Computed values

mBJ predicts that MgZnCd4Te6 (space group Cm) has a calculated energy gap of 2.10 eV.
In the lab, bulk Rh (Fm-3m) shows a band gap of 0 eV (a metal, no gap). optB88-vdW gives the hcp Rh(10-11) surface (space group P6_3/mmc) (6.2 Å thick film) a calculated energy gap of 0.00 eV.
HSE06@PBE predicts that the fluorite-type BaCl2(111) surface (4.2 Å thick film) has a calculated energy gap of 6.35 eV.
DFT-PBE predicts that the NbLaBa2O6(010) surface (space group C2/m) (12.3 Å thick film) has a calculated energy gap of 2.51 eV.
HSE06@PBE predicts that the (11-20) surface of Cs2SnF6 (space group P-3m1) (12.6 Å film) has a calculated energy gap of 7.54 eV.
PBE0 predicts that the SnPb3SeTe3(110) surface (space group P4/mmm) (16.1 Å thick film) has a calculated energy gap of 1.18 eV.
DFT (r2SCAN) gives a thin (0001)-oriented layer of SiO2 (about 7 Å thick, with sulfur in place of the outermost oxygen) a calculated energy gap of 3.30 eV.
As measured, SnSSe (alloy, P-3m1) has a band gap of 1.59 eV (nanostructure, diffuse reflectance). DFT (LDA) predicts that SnSSe (space group P3m1) has a calculated energy gap of 0.56 eV.
DFT-PBE gives the zinc-blende Sn0.5Ge0.5(110) surface (film thickness: 8.8 Å, termination: H) a calculated energy gap of 0.58 eV.
Experimentally, NbScO4 (monoclinic wolframite-type, P2/c) has a band gap of 4.8 eV (powder, UV-vis diffuse reflectance). DFT-PBE gives NbScO4 (space group I4_1/a) a calculated energy gap of 3.36 eV.
HSE06@PBE predicts that Si3Ge2C3 (space group Fmm2) has a calculated energy gap of 1.12 eV.
DFT (LDA) predicts that Si3GeN4O2 (space group P1) has a calculated energy gap of 4.27 eV.
DFT-PBEsol predicts that the CoMnTi2(110) surface (space group P4/mmm) (6.2 Å thick film) (remark: doubtful) has a calculated energy gap of 0.00 eV.
DFT-PBE gives LiAg3Cl4 (space group Pm-3m) a calculated energy gap of 1.08 eV.
Measurements on MoSe2 (R3m) find an optical gap of 1.54 eV (nanostructure, 1 layer, photoluminescence). r2SCAN+rVV10 gives an isolated sheet of 3R-MoSe2 (3 ML) a calculated energy gap of 1.02 eV.
PBE+D3(BJ) gives B2Te5 (space group I4/m) a calculated energy gap of 0.86 eV.
As measured, bulk AlAs (F-43m) has a band gap of 2.16 eV. DFT-PBEsol predicts that the AlAs(110) surface (8.0 Å thick film) has a calculated energy gap of 1.04 eV.
PBE+D3(BJ) predicts that an isolated sheet of ordered AlTe0.5Se0.5 (space group R3m) (3 ML) has a calculated energy gap of 1.12 eV.
DFT-PBE predicts that the ordered RhSi0.5Ge0.5(010) surface (space group Pmc2_1) (19.3 Å thick film) has a calculated energy gap of 0.00 eV.
DFT-PBEsol predicts that ordered GaP0.4As0.4Sb0.2 (space group Cm) has a calculated energy gap of 0.49 eV.
PBE+D3(BJ) predicts that the Rb2S3(100) surface (space group Cmc2_1) (15.1 Å thick film) has a calculated energy gap of 1.36 eV.
Experimentally, Si0.5Ge0.5 (alloy, amorphous) has an optical gap of 1.45 eV (film, hydrogenated a-Si,Ge:H, about 50 at.% Ge, glow discharge, Tauc plot). DFT (LDA) predicts that the ordered Si0.5Ge0.5(110) surface (space group Imm2) (film thickness: 10.3 Å, termination: H) has a calculated energy gap of 0.68 eV.
HSE06@PBE predicts that the ZrSiC2(11-20) surface (space group P6_3mc) (8.2 Å thick film) (remark: doubtful: the cells may differ in a second way, such as a distortion that only some of them made, so their differences needn't come from the stated change) has a calculated energy gap of 1.66 eV.
Experiment gives bulk InNaS2 (R-3m) a band gap of 2.3 eV. HSE06@PBE gives the InNaS2(11-20) surface (space group R-3m) (3.8 Å thick film) a calculated energy gap of 3.54 eV.
HSE06@PBE predicts that a sheet of Bi2Sb2SeS3Te2 has a calculated energy gap of 1.60 eV.
HSE06@PBE predicts that the (001) surface of tetragonal BaO2 (space group I4/mmm) (6.8 Å film) has a calculated energy gap of 4.22 eV.
hybrid DFT (HSE06) gives the SnPbSe2(11-20) surface (space group R-3m) (8.7 Å thick film) a calculated energy gap of 1.44 eV.
PW91 predicts that SnSi2Ge (space group P3m1) has a calculated energy gap of 0.00 eV.
In experiments on CsAuI3 (I4/mmm), the band gap is 1.31 eV. DFT (r2SCAN) predicts that tetragonal CsAuI3 (space group I4/mmm) has a calculated energy gap of 0.77 eV.
DFT (LDA) gives Ta2SeS3 (space group P3m1) a calculated energy gap of 0.00 eV.
As measured, bulk Ni (Fm-3m) has a band gap of 0 eV (a metal, no gap). DFT-PBEsol predicts that the (110) surface of Ni (space group Fm-3m) (6.1 Å film) has a calculated energy gap of 0.00 eV.
hybrid DFT (HSE06) predicts that a sheet of SnSb2Se2Te2 (space group R3m) (1 layer) has a calculated energy gap of 0.62 eV.